Simulation summary

| Formula | Symmetry | System | experiment | Functional | Result |
|---|---|---|---|---|---|
| NaLi2F3 | Immm | - | - | PBEsol | length of lattice vector a 2.946 Å; b-axis length 4.355 Å; c-axis length 8.995 Å; crystallographic density Dx 2.701 g/cm3; average nearest-neighbor distance 2.020 Å; min. Na–1NN distance 2.177 Å |
| tetrataenite (FeNi) | - | -1% (001) biaxial strain | unstrained FeNi (P4/mmm): volume 11.49 Å³/atom (diffraction) | rSCAN | mean atomic volume 11.0 Å3/atom |
| cubic barium zirconate | - | - | - | LDA | average electron effective mass 0.47 m0 |
| cubic perovskite rubidium zinc fluoride | - | - | - | PBEsol | calculated direct band gap 5.164 eV |